DFT results

At the DFT-PBEsol level, the (10-10) surface of Ga6P5As in P31m (17.4 Å film) shows a γ_surf of 0.8 J m⁻². According to DFT (r2SCAN), a neutral Mo vacancy (site 2 of 3) in Zr2TiMo3N6 in P312 (36-atom cell) has a mean outward NN displacement Δr around the defect of 0.076 Å and a maximum host-atom displacement Δr_max of 0.175 Å. According to rev-vdW-DF2, MoPt2Se2S3Te in P1, #1 has a mixing enthalpy with respect to Cm MoPt2Se5Te and Cm MoPt2S5Te of -1.406 meV atom⁻¹. At the HSEsol level, the (010) face of Na4TlI5 in Immm, #71 (film 13.2 angstroms in thickness) shows an ionization potential of 6.1 eV. At the r2SCAN+rVV10 level, the (100) surface of V7Cr in I4/mmm (4.2 Å film) shows a N(E) within ~0.2 eV of EF of 1.500 states/eV per atom. According to CAM-B3LYP, the point defect S_Cl (site 2 of 2) in rubidium chloride (RbCl) in R3m, #160 (12.5% S substitution) has a computed energy of the lowest unoccupied state relative to the highest occupied state of 5.182 eV and a total spin moment per cell of 1 Bohr magnetons. According to DFT (LDA), the point defect v_V× in VZn3Ga3 in R-3m, #166 (28-atom cell, μi = μi(pure element)) (remark: doubtful: it includes the strain energy of another functional's geometry) has a defect formation energy of 2.4 eV. According to SCAN+rVV10, the point defect Sc_Pd in Cu3Au-type PdCu3 (1/8 substitution) has a N(E) within ~0.4 eV of EF of 0.350 states/eV per atom. At the hybrid DFT (HSE06) level, Sn3SiSeO7 in C2 shows a computed energy band gap of 1.9 eV. According to hybrid DFT (HSE06), the (10-10) face of LaIr2PdAl4 in R-3m, #166 (film 4.9 angstroms in thickness) has a work function of 3.8 eV. At the DFT-PBEsol level, the point defect Sb_Te in FrTe in Pbam, #55 (1/16 substitution) shows a substitutional energy of 1.4 eV. At the DFT-PBEsol level, Mg8In6AlCd in I4/mmm, #139 shows an E_form of -0.1 eV atom⁻¹. At the DFT (r2SCAN) level, ordered Ga6Te0.5Se2.5S2 in P2/m, #10 shows a N(E) within ~0.4 eV of EF of 0.303 states/eV per atom. When undoped ZrSiO4 (I41/amd) is measured, the band gap is 7.1 eV (estimate from synchrotron-excited luminescence spectra). According to B3PW91, the point defect C_Si in zirconium orthosilicate (ZrSiO4) in I41/amd, #141 (1/6 substitution) has a computed largest energy gap near the Fermi level of 6.215 eV and a computed energy of the lowest unoccupied state relative to the highest occupied state of 6.215 eV. According to evGW@r2SCAN, the point defect Pb_i× in PbBrI in R-3m, #166 (24-atom host supercell) (remark: doubtful) has a computed largest energy gap near the Fermi level of 1.760 eV. At the SevenNet-l3i5 (machine-learned potential) level, VNbCSn in P-6m2, #187 shows a lowest optical phonon frequency at Γ (imaginary shown as negative) of 49.62 cm-1. At the hybrid DFT (HSE06) level, Ti17CuAg9 in I4mm, #107 shows a N(E) within ~0.4 eV of EF of 0.454 states/eV per atom. According to DFT (r2SCAN), N substituting for O in CdO in Fm-3m (1 in 16) has a N(E) within ~0.4 eV of EF of 0.283 states/eV per atom. At the DFT-PBEsol level, TaMo5Pt10 in Immm, #71 shows a computed energy band gap of 0.0 eV. According to DFT-PBEsol, the (11-20) face of Co2Pt2Ni3 in R-3m, #166 (film 6.5 angstroms in thickness) has a γ_surf of 2.4 J m⁻². At the hybrid DFT (HSE06) level, ordered Cd0.5Zn0.5Se0.5Te0.5 in Cc, #9 shows an a of 8.703 Å, a length of lattice vector b of 8.703 Å, a c lattice constant of 7.441 Å, a calculated density of 5.539 g/cm3, an average nearest-neighbor distance of 2.576 Å and a conventional-cell β of 125.1 deg. According to DFT-PBEsol, KAuTe2 in P4/mbm, #127 has a lowest optical phonon frequency at Γ (imaginary shown as negative) of 16.75 cm-1. According to r2SCAN+D3(BJ)-ATM, the (100) surface of AgCu4Al2 in I4/mmm (6.0 Å film) (remark: doubtful: it includes the strain energy of another functional's geometry) has a γ_surf of 1.9 J m⁻². According to PET-OMat-S (machine-learned potential), ordered NbPdSi0.5Ge0.5 in Pmn21, #31 has an E_form of -0.6 eV atom⁻¹. At the optB86b-vdW level, Sc15BiTe4Se4 in P1, #1 shows a N(E) within ~0.4 eV of EF of 0.948 states/eV per atom. At the r2SCAN-L level, the point defect V_Nb× (site 4 of 5) in Nb12Pd3In in Pmmm, #47 (32-atom host supercell) shows a N(E) within ~0.4 eV of EF of 1.068 states/eV per atom. At the DFT-PBEsol level, the (001) face of In2S2Se in C2/c, #15 (film 8.9 angstroms in thickness) shows an ionization potential of 6.4 eV. At the hybrid DFT (HSE06) level, the (10-10) surface of MnCoGe in P63/mmc (3.5 Å film) shows a total magnetic moment per atom of 1.9 μB/atom. At the MS0 level, RbTl4AgO2S in P4/mmm, #123 shows a N(E) within ~0.4 eV of EF of 0.155 states/eV per atom. At the r2SCAN+D3(BJ) level, the point defect Sc_Ba× in BaSc2HfO6 in Pmc21, #26 (40-atom cell, μi = μi(pure element)) (remark: doubtful: it includes the strain energy of another functional's geometry) shows a defect formation energy of 0.7 eV. According to DFT-PBEsol, In3Ga2P2As3 in Cm (remark: without LO-TO splitting) has a maximum zone-center phonon frequency (no LO-TO splitting) of 343 cm-1. At the r2SCAN+D3(BJ)-ATM level, Y3RuO7 in C2221, #20 (remark: not the ground state) shows a largest atomic spin magnetic moment of 1.783 Bohr magnetons.